Simulation summary

| formula | symmetry | system | theory | remark | result | measured |
|---|---|---|---|---|---|---|
| trigonal InGa2N2As | P3m1 | neutral V_Ga (next to 4 As), 48-atom cell | r2SCAN+D4 | doubtful | net spin moment of the cell 0.333 μB; largest spin moment on one atom 0.052 μB | - |
| monoclinic Y5ZrSb6 | C2/m | (0 1 0) surface plane, 6.4 Å film | HSE06 hybrid DFT | - | theoretical band gap 0.00 eV | - |
| Ru3CuAl2 | P-3m1 | (11-20) surface, 4.2 Å film | DFT (PBEsol) | - | surface energy 2.28 J/m2 | - |
| CuMnGaS3 | P1 | neutral Cu-on-S antisite (next to 2 Cu, 1 Ga and 1 Mn), 36-atom cell | DFT (PBEsol) | - | mean outward shift of the defect site's first shell of neighbours 0.046 Å; largest shift of a host atom 0.622 Å | - |
| tetragonal Mo2RhNi | I4/mmm | - | DFT (PBEsol) | - | energy of formation -0.09 eV/atom | - |
| trigonal U2PN2 | P-3m1 | (10-11) surface plane, 8.7 Å film | DFT (PBEsol) | - | work function 2.23 eV | - |
| orthorhombic Cd2Zn5HgS2Te6 | Amm2 | - | Stillinger-Weber (force field) | - | bulk modulus 58 GPa | - |
| monoclinic Fe2Ir | C2/m | (1 0 0) surface plane, 16.7 Å film | HSE06 hybrid DFT | doubtful: it includes the strain energy of another functional's geometry | surface energy 2.61 J/m2 | - |
| CaHSBr | P63mc | (11-20) surface, 6.5 Å film | PET-OMAD-S (machine-learned potential) | - | surface energy 0.35 J/m2 | - |
| tetragonal Mg2AgInSe4 | I-42m | - | PET-OMat-S+D3(BJ) (machine-learned potential) | - | energy of formation -0.79 eV/atom | - |
| CaAg2TeSe4 | Imma | neutral Ag vacancy (site 2 of 2), 32-atom cell, from the pure elements | DFT-LDA | doubtful: it includes the strain energy of another functional's geometry | defect formation energy 0.29 eV | - |
| In4S2Se3Te | - | neutral V_Se (site 2 of 3) in a sheet, 20-atom cell | HLE16 | doubtful | ionization energy 7.49 eV | - |
| SnSi9 | I-4 | neutral Sn interstitial, 30-atom cell, Sn-rich | rVV10 | doubtful: it includes the strain energy of another functional's geometry | defect formation energy 4.89 eV | - |
| hexagonal perovskite Ba5Ta4O15 | - | Bi_Ta (3-fold site), 1 in 4 | r2SCAN+rVV10 | - | theoretical widest gap near the Fermi level 2.325 eV; theoretical gap between filled and empty levels 2.325 eV | undoped Ba5Ta4O15 (P-3m1): band gap 3.98 eV (powder, UV-vis diffuse reflectance) |
| monoclinic Pd2Au8Ag | C2/m | - | PET-OMat-S (machine-learned potential) | - | energy of formation -0.09 eV/atom | - |
| hexagonal NbNi17 | P-6m2 | far pair | OFR2 | - | density of states within about 0.4 eV of the Fermi level 1.472 states/eV per atom; spin polarisation near the Fermi level -52.51 %; net spin moment of the cell 14.24 μB; largest spin moment on one atom 0.608 μB | - |
| orthorhombic KCNSe | Pbcm | (0 1 0) surface plane, 6.7 Å film | HSE06@PBE | - | theoretical band gap 4.70 eV | - |
| trigonal La3NiAl5 | P31m | Si_Al (9-fold site), 1 in 15 | DFT (PBEsol) | - | substitution energy -0.82 eV | - |
| orthorhombic RbKS | Pnma | - | rVV10 | doubtful: it includes the strain energy of another functional's geometry | energy of formation -1.22 eV/atom | - |
| monoclinic Ga2AlPAs2 | C2 | Mg_Ga (next to 3 As and 1 P), 1 in 12 | r2SCAN meta-GGA | - | lattice constant a 5.609 Å; lattice constant b 16.86 Å; lattice constant c 5.617 Å; mean distance from the doped site to its 4 nearest neighbours 2.528 Å; change in volume per atom 0.919 % | - |
| monoclinic SrAl2TiO6 | C2/c | - | DFT (PBEsol) | - | shortest distance between two atoms 1.815 Å | - |
| Zr3Ni4Si4 | Immm | neutral Zr vacancy (12-fold site), 33-atom cell | HSE06 hybrid DFT | - | density of states within about 0.4 eV of the Fermi level 0.351 states/eV per atom | - |
| YRh2Zn2 | P4/mbm | (100) surface, 18.0 Å film | r2SCAN-L | - | density of states within about 0.2 eV of the Fermi level 0.391 states/eV per atom | - |
| full-Heusler Co2FeAl | - | Cd_Al, 1 in 8 | DFT (PBEsol) | - | substitution energy 2.48 eV | - |